Computed values

## Li2N2O3S3 (#5), uniaxially strained by +1% along [100]
PBE+D3 results
cell volume per atom: 13.8 Å^3/atom

## α-manganese sulfide, (001) biaxial strain, ε = -2.4%
rev-vdW-DF2 results
remark: not the ground state
cell volume per atom: 15.2 Å^3/atom
experimental value: unstrained MnS (Fm-3m): volume 17.82 Å³/atom (diffraction)

## TaNb3C2N2 (R-3m), +1.6% biaxial strain in the (0001) plane
MACE-MPA-0 (machine-learned potential) results
cell volume per atom: 11.3 Å^3/atom

## delta′-dititanium nitride (#141)
PET-OMat-S (machine-learned potential) results
cell volume per atom: 12.8 Å^3/atom
experimental value: volume 12.58 Å³/atom (diffraction)

## C3Ge5 (#8), (001) biaxial strain, ε = +3%
PET-MAD-S 1.6 (machine-learned potential) results
cell volume per atom: 15.1 Å^3/atom

## Pb2SnTiO6 (P4/mmm)
SevenNet-l3i5 (machine-learned potential) results
cell volume per atom: 13.3 Å^3/atom

## ordered Mg0.2Zn0.8S (#160)
PBEsol results
cell volume per atom: 19.9 Å^3/atom

## Sc2O3 (scandium oxide) (#160), uniaxially strained by -2.4% along [11-20]
rigid-ion Morse (force field) results
cell volume per atom: 12.6 Å^3/atom
experimental value: unstrained Sc2O3 (Ia-3): volume 11.89 Å³/atom (296 K, diffraction)

## InAuP2 (R3m)
PBEsol results
cell volume per atom: 22.9 Å^3/atom

## ordered ZnCl1.5Br0.5 (#156)
PBE+D3(BJ) results
cell volume per atom: 22.1 Å^3/atom

## L10 FeNi
PBE results
cell volume per atom: 11.4 Å^3/atom
experimental value: volume 11.49 Å³/atom (diffraction)

## B1 aluminum arsenide
LDA results
cell volume per atom: 17.9 Å^3/atom
experimental value: AlAs (F-43m): volume 22.67 Å³/atom (diffraction)

## La2O3 (R-3c)
MACE-MPA-0 (machine-learned potential) results
cell volume per atom: 17.8 Å^3/atom
experimental value: La2O3 (Ia-3): volume 18.62 Å³/atom (diffraction)

## CuO (cupric oxide) (#131), uniaxially strained by -2% along [100]
PET-OMat-S (machine-learned potential) results
cell volume per atom: 11.0 Å^3/atom
experimental value: unstrained CuO (C2/c): volume 9.85 Å³/atom (diffraction)

## AlLaNb2O8 (#8)
PBE results
cell volume per atom: 14.9 Å^3/atom

## orthorhombic zinc monoantimonide (#61)
PBEsol results
cell volume per atom: 23.8 Å^3/atom
experimental value: volume 24.41 Å³/atom (diffraction)

## LiLuO2 (#166)
PBE results
cell volume per atom: 11.9 Å^3/atom

## AlBNAs (P-6m2)
r2SCAN+D3(BJ) results
cell volume per atom: 16.8 Å^3/atom

## Ag5CuIn2 (#6)
PBEsol results
cell volume per atom: 17.1 Å^3/atom

## CoFe14Ni (#65), (001) biaxial strain, ε = -1%
PBEsol results
cell volume per atom: 10.8 Å^3/atom

## Fe4SbP (P4mm)
SevenNet-0 (machine-learned potential) results
cell volume per atom: 13.3 Å^3/atom

## FeNi2 (#63)
MACE-MPA-0 (machine-learned potential) results
cell volume per atom: 11.3 Å^3/atom

## MoO6V3 (#146), (0001) biaxial strain, ε = +0.8%
r2SCAN results
remark: doubtful
cell volume per atom: 10.3 Å^3/atom

## ordered In0.5Ga0.5As0.5Sb0.5 (#25), (001) biaxial strain, ε = -3%
LAK results
cell volume per atom: 29.3 Å^3/atom

## ordered In0.6Al0.4As0.8Sb0.2 (#8)
PBEsol results
cell volume per atom: 27.1 Å^3/atom

## Zn2As2O7 (zinc pyroarsenate) (#12), (100) biaxial strain, ε = +1%
PBE results
cell volume per atom: 12.6 Å^3/atom
experimental value: unstrained Zn2As2O7 (C2/c): volume 12.13 Å³/atom (240 K, diffraction)

## CNNb2 (#166), uniaxially strained by +0.8% along [0001]
PBE results
cell volume per atom: 11.2 Å^3/atom

## 2H-molybdenum ditelluride (#194)
optB88-vdW results
cell volume per atom: 26.5 Å^3/atom
experimental value: volume 24.96 Å³/atom (diffraction)

## ordered Hf0.5Zr0.5S2 (#11)
PBEsol results
cell volume per atom: 19.4 Å^3/atom

## CoGe2NiSi4 (#6)
PBE results
cell volume per atom: 15.5 Å^3/atom

## 4H-germanium
LDA results
cell volume per atom: 21.8 Å^3/atom
experimental value: Ge (Fd-3m): volume 22.64 Å³/atom (298 K, diffraction)

## ordered MoSe1.75Te0.25 (#8), uniaxially strained by +1% along [001]
r2SCAN+D3(BJ) results
cell volume per atom: 21.2 Å^3/atom